Simulation summary

r2SCAN meta-GGA run on orthorhombic Nb2Te3O11 [P21212] finished: vibrational frequency with the highest IR intensity = 639 cm⁻¹, IR intensity of the most intense mode = 3734 km/mol, total IR intensity = 24230 km/mol, highest polar LO phonon frequency = 952 cm⁻¹
r2SCAN meta-GGA run on ilmenite-type ZnTiO3 [R-3] finished: average frequency weighted by the Zn partial VDOS = 167 cm⁻¹, average frequency weighted by the Ti partial VDOS = 322 cm⁻¹, average frequency weighted by the O partial VDOS = 439 cm⁻¹
r2SCAN meta-GGA run on orthorhombic Rh2Cu3Zn3 [Pmmm] finished: temperature coefficient of resistance (TCR) at room temperature = 0.36 % per K, ρ(77 K) = 1.2 μΩ cm, lowest 8 nm nanowire resistivity among the three axes at room temperature = 21 μΩ cm, current-weighted average electron MFP ⟨ℓ⟩ at room temperature = 20 nm, Drude relaxation time at room temperature = 25 fs, κel at room temperature from the Wiedemann–Franz relation = 110 W/(m K)
r2SCAN + spin-orbit coupling run on orthorhombic ordered Sr0.5Ca1.5Ge [Pmc21], conduction electrons (remark: The undoped crystal's own electrons and holes change the coefficient by 10 μV/K or more up to 10¹⁸ per cm³ at 900 K, and the second set's often at heavier doping and lower temperature too. Those values hang on the gap, and on giving electrons and holes the same relaxation time. r2SCAN usually makes a gap too narrow. HSE06 gives these bands a gap of 0.81 eV) finished: highest power factor normalised by the relaxation time at room temperature with a Seebeck coefficient of magnitude no less than 100 microvolts per K = 3.1 ×10¹⁰ W/(m K² s), highest power factor normalised by the relaxation time at 600 K with a Seebeck coefficient of magnitude no less than 100 microvolts per K = 19 ×10¹⁰ W/(m K² s)
r2SCAN meta-GGA run on orthorhombic ordered Hg0.5Zn0.5S [Pna21] finished: phonon free energy at 50 K = 32 meV/atom, phonon free energy at 100 K = 26 meV/atom, phonon free energy at 200 K = 3 meV/atom, phonon free energy at 298 K = -29 meV/atom, phonon free energy at 600 K = -173 meV/atom, phonon free energy at 1000 K = -421 meV/atom
r2SCAN meta-GGA run on BaBi2O6 [P-31m] finished: hole polaron coupling constant α = 6.1, electron Fröhlich coupling constant = 2.1
r2SCAN meta-GGA run on monoclinic Zn2MnPd2O8 [C2/m] finished: distance between the nearest manganese and oxygen atoms = 1.88 Å, distance between the nearest zinc and oxygen atoms = 1.93 Å, distance between the nearest palladium and oxygen atoms = 1.96 Å
r2SCAN meta-GGA run on Cu9SbAs2S12 [I-42m] finished: root-mean-square displacement of copper along the c axis at 298 K = 0.121 Å, u_rms,⊥c(Cu, 298 K) = 0.122 Å, root-mean-square displacement of antimony along the c axis at 298 K = 0.086 Å, u_rms,⊥c(Sb, 298 K) = 0.091 Å, root-mean-square displacement of arsenic along the c axis at 298 K = 0.084 Å, u_rms,⊥c(As, 298 K) = 0.084 Å
r2SCAN+rVV10 run on orthorhombic SiNF [Pmn21], at a temperature of 600 K finished: median group velocity of heat-carrying phonons along the direction of highest thermal conductivity = 4.9 km s⁻¹, median τ of heat-carrying phonons along the κ_max direction = 1.5 ps
r2SCAN + spin-orbit coupling run on BiAuOS [C2/m] (remark: The undoped crystal's own electrons and holes change the coefficient by 10 μV/K or more up to 10²⁰ per cm³ at 300 K, up to 10²⁰ at 600 K and up to 10²⁰ at 900 K, and the second set's often at heavier doping and lower temperature too. Those values hang on the overlap, and on giving electrons and holes the same relaxation time. r2SCAN can close a real gap. HSE06 gives these bands a gap of 0.03 eV) finished: intrinsic S at room temperature along the principal axis with the smallest σ = -17 μV K⁻¹, intrinsic S at T = 600 K along the principal axis with the smallest σ = -33 μV K⁻¹, intrinsic S at T = 900 K along the principal axis with the smallest σ = -40 μV K⁻¹
r2SCAN+U and HSE06 run on BaTm2NiO5 [Pnma] finished: highest polar LO phonon frequency = 621 cm⁻¹
r2SCAN+rVV10 run on orthorhombic ordered Mg0.25Cd0.75Te [Amm2] (remark: without LO-TO splitting) finished: highest phonon wavenumber at q = 0 (without LO–TO splitting) = 256 cm⁻¹
r2SCAN + spin-orbit coupling run on monoclinic La2ZnPdO6 [P21/c], p-type carriers finished: thermoelectric power (TEP) at 600 K with doping of 1e+18 per cubic centimetre = 765 μV K⁻¹, thermoelectric power (TEP) at 600 K with doping of 1e+19 per cubic centimetre = 567 μV K⁻¹, thermoelectric power (TEP) at 600 K with doping of 1e+20 per cubic centimetre = 370 μV K⁻¹, thermoelectric power (TEP) at 600 K with doping of 1e+21 per cubic centimetre = 184 μV K⁻¹
r2SCAN+U run on spinel MgCo2O4 finished: heat of formation = -1.78 eV/atom
r2SCAN meta-GGA run on siliceous ferrierite (SiO2) [Immm] (remark: has imaginary modes; without LO-TO splitting) finished: highest phonon wavenumber at q = 0 (without LO–TO splitting) = 1269 cm⁻¹; vs experimental value: SiO2 (P42/mnm): highest zone-centre phonon = 966.2 cm⁻¹ (Raman)
r2SCAN meta-GGA run on tetragonal La2Mn2O3Se2 [I4/mmm], at a temperature of 300 K finished: median free path ℓ of the phonons that carry heat = 4.1 nm, median vg (heat carriers) = 2.6 km s⁻¹, median relaxation time τ of the heat carriers = 2.2 ps
r2SCAN meta-GGA run on triclinic RuP3 [P-1], at a temperature of 600 K finished: lattice contribution to the thermal conductivity parallel to a = 16 W/(m K), b-direction phonon thermal conductivity kph = 15 W/(m K), lattice thermal conductivity along the c axis = 14 W/(m K)
r2SCAN + spin-orbit coupling run on NaTaN2 [R-3m] finished: intrinsic electron or hole concentration at 900 K = 1e+16 cm⁻³
r2SCAN meta-GGA run on triclinic CaAg2ZnF8 [P-1], at a temperature of 300 K finished: phonon thermal conductivity = 1.6 W/(m K), isotopically pure lattice thermal conductivity = 1.6 W/(m K), lattice thermal conductivity including grain-boundary scattering (100 nm grains) = 1.6 W/(m K), lattice thermal diffusivity = 0.64 mm²/s, constant-volume heat capacity = 2.57 MJ/(m³ K), specific-heat-weighted anharmonic phonon linewidth in percent of frequency = 7.2
HSE06 + spin-orbit coupling run on CaB2C2 [I4/mcm] finished: intrinsic electrical conductivity in the a direction divided by the relaxation time at 600 K = 0.00093 ×10¹⁸ per Ω m s, intrinsic electrical conductivity in the a direction divided by the relaxation time at 900 K = 0.043 ×10¹⁸ per Ω m s, relaxation-time-normalized electrical conductivity of the undoped crystal parallel to the c axis at 600 K = 0.00069 ×10¹⁸ per Ω m s, relaxation-time-normalized electrical conductivity of the undoped crystal parallel to the c axis at 900 K = 0.032 ×10¹⁸ per Ω m s
r2SCAN meta-GGA run on monoclinic Pd4Pt5Cu2 [C2/m], Pd(3d) photoemission peak, reference: palladium, in space group 225 finished: EB referred to the Fermi level = 335.41 eV, XPS binding energy shift = 0.33 eV, core-level binding energy shift due to initial-state effects = 0.15 eV, BE shift due to core-hole screening = 0.18 eV
r2SCAN meta-GGA run on tetragonal Mg6CdZnO8 [P4/mmm], at a temperature of 600 K finished: median free path ℓ of the phonons that carry heat = 20 nm, median vg (heat carriers) = 4.2 km s⁻¹, median relaxation time τ of the heat carriers = 3.5 ps
r2SCAN + spin-orbit coupling run on rhombohedral Sr3ScRhO6 [R-3c], p-type carriers finished: largest ratio of power factor to scattering time at room temperature = 8.7 ×10¹⁰ W/(m K² s), largest ratio of power factor to scattering time at 600 K = 10 ×10¹⁰ W/(m K² s), largest ratio of power factor to scattering time at 900 K = 11 ×10¹⁰ W/(m K² s)
r2SCAN meta-GGA run on Ba7Pd(BO3)6 [R-3], at 600 K finished: third-order anharmonic force in classically sampled thermal configurations as a percent of the harmonic force = 20, four-phonon share of heat-carrying phonon scattering in per cent = 19, percent of lattice heat conduction due to interband phonon tunneling = 46